{"compound": "AsH18Na3P2", "space_group": "No. 164", "system": "ε_biax = +0.75% in the (10-10) plane", "method": "DFT (PBE)", "c-axis lattice parameter [Å]": 6.135, "calculated density [g cm⁻³]": 1.657, "average nearest-neighbour interatomic distance [Å]": 1.658, "shortest As–neighbor distance in the first coordination shell [Å]": 1.634, "longest As bond length in the first coordination shell [Å]": 1.634}
{"compound": "rhombohedral AlF3", "method": "DFT (PBE)", "c-axis lattice parameter [Å]": 12.64, "calculated density [g cm⁻³]": 2.957, "average nearest-neighbour interatomic distance [Å]": 1.826, "measured": "a = 4.92, c = 12.48 Å (D0_14), density = 3.18 g/cm³"}
{"compound": "rutile SnO2", "space_group": "P42/mnm", "system": "+2% uniaxial strain along [100]", "method": "DFT (PBEsol)", "c-axis lattice parameter [Å]": 3.208, "calculated density [g cm⁻³]": 6.799, "average nearest-neighbour interatomic distance [Å]": 2.073, "shortest O–neighbor distance in the first coordination shell [Å]": 2.073, "longest O bond length in the first coordination shell [Å]": 2.076, "strain averaged over the two transverse directions [%]": -0.759, "measured": "unstrained SnO2 (P42/mnm): a = 4.74, c = 3.187 Å (powder, room-temperature XRD); unstrained SnO2 (cassiterite, P42/mnm): density = 6.9 g/cm³ (average for mineral)"}
{"compound": "RhRu", "space_group": "No. 166", "system": "ε_biax = -1.5% in the (11-20) plane", "method": "DFT (r2SCAN)", "c-axis lattice parameter [Å]": 13.02, "calculated density [g cm⁻³]": 12.66, "average nearest-neighbour interatomic distance [Å]": 2.651, "shortest Ru–neighbor distance in the first coordination shell [Å]": 2.651, "longest Ru bond length in the first coordination shell [Å]": 2.700, "lattice strain perpendicular to the (11-20) planes [%]": 0.914}
{"compound": "N3Nb2Zr", "space_group": "No. 164", "method": "DFT (PBE)", "remark": "doubtful", "c-axis lattice parameter [Å]": 16.64}
{"compound": "Co3NiSi4", "space_group": "R3", "system": "+3% uniaxial strain along [1-100]", "method": "DFT (PBE)", "c-axis lattice parameter [Å]": 7.668, "calculated density [g cm⁻³]": 6.484, "average nearest-neighbour interatomic distance [Å]": 2.329, "shortest Si–neighbor distance in the first coordination shell [Å]": 2.315, "longest Si bond length in the first coordination shell [Å]": 2.838, "strain averaged over the two transverse directions [%]": -0.805}
{"compound": "Cd4Hg4Te7Se", "space_group": "P3m1", "system": "+1.6% biaxial strain in the (10-10) plane", "method": "DFT (PBEsol)", "c-axis lattice parameter [Å]": 7.596, "calculated density [g cm⁻³]": 6.750, "average nearest-neighbour interatomic distance [Å]": 2.775, "shortest Se–neighbor distance in the first coordination shell [Å]": 2.679, "longest Se bond length in the first coordination shell [Å]": 2.705, "lattice strain perpendicular to the (10-10) planes [%]": -1.687}
{"compound": "LiBiO2", "space_group": "P4mm", "system": "+4.5% biaxial strain in the (100) plane", "method": "PBE+D3(BJ)", "c-axis lattice parameter [Å]": 3.712, "calculated density [g cm⁻³]": 7.220, "average nearest-neighbour interatomic distance [Å]": 2.041, "shortest Li–neighbor distance in the first coordination shell [Å]": 1.936, "longest Li bond length in the first coordination shell [Å]": 2.063, "lattice strain perpendicular to the (100) planes [%]": -5.266}
{"compound": "ordered Cd0.5Zn0.5O", "space_group": "No. 115", "system": "under uniaxial strain of +0.75% in the [100] direction", "method": "DFT (PBEsol)", "c-axis lattice parameter [Å]": 4.873, "calculated density [g cm⁻³]": 6.257, "average nearest-neighbour interatomic distance [Å]": 2.037, "shortest Cd–neighbor distance in the first coordination shell [Å]": 2.189, "longest Cd bond length in the first coordination shell [Å]": 2.190, "strain averaged over the two transverse directions [%]": -0.280}
{"compound": "GeO2Zn", "space_group": "No. 156", "method": "DFT (PBE)", "remark": "doubtful", "c-axis lattice parameter [Å]": 6.948}
{"compound": "AlC2CdTi4", "space_group": "No. 187", "system": "ε_biax = -1.6% in the (10-10) plane", "method": "DFT (PBEsol)", "c-axis lattice parameter [Å]": 13.78, "calculated density [g cm⁻³]": 5.355, "average nearest-neighbour interatomic distance [Å]": 2.283, "shortest Cd–neighbor distance in the first coordination shell [Å]": 2.978, "longest Cd bond length in the first coordination shell [Å]": 3.056, "lattice strain perpendicular to the (10-10) planes [%]": 0.774}
{"compound": "Br5CoCs3", "space_group": "No. 140", "system": "treated as non-magnetic", "method": "DFT (PBE)", "remark": "doubtful", "c-axis lattice parameter [Å]": 15.03, "measured": "Br5CoCs3 (tetragonal, Cs3CoCl5 type, I4/mcm): a = 9.619, c = 15.163 Å"}